Calculated properties

crystal  space group  case  measured  functional  computed band gap [eV]
PdHf7O16  No. 1  -  -  DFT (r2SCAN)  2.0
Fe3NiAl4  No. 123  -  -  DFT (r2SCAN)  0.0
CuV2O6  No. 122  -  -  hybrid DFT (HSE06)  3.6
LuCuZn2O4  R-3m  -  -  hybrid DFT (HSE06)  2.7
MgZn(NH2)2F2  No. 4  -  -  hybrid DFT (HSE06)  4.8
AcRhSi3  P4/nmm  -  -  DFT (r2SCAN)  0.0
Ac2GaAlO6  No. 123  -  -  hybrid DFT (HSE06)  5.4
Ge3SiO8  No. 65  start: HSE06  -  GW (G0W0@HSE06)  5.8
Bi11MnO11(SO3)6F  P1  -  -  hybrid DFT (HSE06)  3.3
Ba5Sn4O13  No. 123  -  -  hybrid DFT (HSE06)  2.7
Al2PI2Br  No. 122  -  -  PBE0  4.1
Tl2Mg2S3  No. 166  -  -  DFT (PBEsol)  0.9
RbNbMo2Se6  No. 189  -  -  hybrid DFT (HSE06)  1.4
ThOS  P213  -  ThOS (P4/nmm): band gap 2.22 eV (single crystal, single-crystal optical absorption)  r²SCAN+rVV10  3.7
MgSiAs2  No. 33  -  MgSiAs2 (I-42d): band gap 1.83 eV  r²SCANh  2.2
AlVO4  Cmcm  -  -  hybrid DFT (HSE06)  4.8